Na4SnS4 (P-421c): theory against experiment

Lattice constant c: calculated: DFT-PBEsol 6.932 Å; DFT-PBE 6.996 Å | lab: 6.952 Å (single crystal, 296 K, single-crystal X-ray diffraction); 6.95 Å (tetragonal, X-ray diffraction); 6.958 Å (powder X-ray diffraction)
Density: calculated: r²SCANh 2.65 g/cm³; DFT-r2SCAN 2.64 g/cm³; r²SCAN+rVV10 2.69 g/cm³; DFT-PBE 2.552 g/cm³; DFT-PBEsol 2.672 g/cm³ | lab: 2.64 g/cm³ (tetragonal, directly measured); 2.637 g/cm³ (tetragonal, calculated from the measured cell, X-ray)
Lattice constant a: calculated: DFT-PBEsol 7.795 Å; DFT-PBE 7.94 Å | lab: 7.842 Å (single crystal, 296 K, single-crystal X-ray diffraction); 7.837 Å (tetragonal, X-ray diffraction)